Computed values

Ca3HgBi2 (space group P-3m1), (01-12) surface
functional: r2SCAN
surface energy: 0.48 J m⁻²

α-WO₃ (space group P4/nmm, #129)
functional: HSE06
theoretical band gap: 1.74 eV
lab value: WO3 (monoclinic): band gap = 2.6 eV (approximate value)

As₂Te₂Se (space group P2₁/c, #14)
functional: r2SCAN
net magnetization: 0.00 Bohr magnetons per atom

CuAl₃P₂Se₂ (space group P4̄m2, #115)
functional: HSE06, with r²SCAN's spin-orbit correction
theoretical bandgap of the PV cell absorber: 1.88 eV

NiGeTeO₆ (space group P3̄1c, #163)
functional: r²SCAN+U
site magnetic moment (max.): 1.76 μ_B
μ0M: 0.00 T
energy of the lowest non-ferromagnetic order relative to the ferromagnetic state: -6 meV per magnetic atom

BaGe₃ (barium germanide) (space group I4/mmm, #139)
functional: the RPA on formation and cohesion (on r²SCAN's orbitals)
atomisation energy per atom within the random phase approximation (RPA): 3.64 eV atom⁻¹
RPA formation energy: -0.297 eV atom⁻¹

LiNi₃O₄ (lithium nickel oxide) (space group C2/m, #12)
functional: r²SCAN+U
calculated density: 5.81 g/cm^3
decomposition energy ΔEd (compound minus competing phases): 7 meV atom⁻¹

SrY₂Te₄ (strontium yttrium telluride) (space group P2/m, #10)
functional: HSE06
theoretical minimum direct energy gap: 1.33 eV

AlTi₄Se₄S₄ (space group F4̄3m, #216)
functional: r2SCAN
shear elastic modulus: 32 GPa
Young's modulus: 81 GPa

PtGeSe (space group Pca2₁, #29)
functional: a photovoltaic cell's simulation (drift-diffusion, with HSE06's gap and AMSET on r²SCAN's bands)
laser power converter efficiency at a wavelength of 520 nm: 17.8 %
PV cell fill factor under monochromatic laser light at 520 nm: 75 %
zero-bias spectral responsivity (SR) at a laser wavelength of 520 nm: 419 mA/W
open-circuit voltage (VOC) at a laser wavelength of 520 nm: 0.57 V

Sr2Bi2S5 (space group P-3m1)
functional: rev-vdW-DF2
formation enthalpy: -1.22 eV atom⁻¹

Ti₅Si₃C (space group P6₃/mcm, #193)
functional: r2SCAN
shear elastic modulus: 119 GPa
Young's modulus: 286 GPa

Th₃MgC (thorium magnesium carbide) (space group Pm3̄m, #221)
functional: r2SCAN
net magnetization: 0.00 Bohr magnetons per atom

palladinite (PdO)
functional: r2SCAN
mean atomic volume: 12.5 Å³ per atom
lab value: volume = 12.23 Å³/atom (diffraction)

Y₄Zr₃O₁₂ (yttrium zirconium oxide) (space group P1̄, #2), (111)-oriented surface
functional: r2SCAN
ionization potential (IP): 6.34 eV

Cu₂MgSiSe₄ (space group Pmn2₁, #31)
functional: HSE06
theoretical band gap: 2.10 eV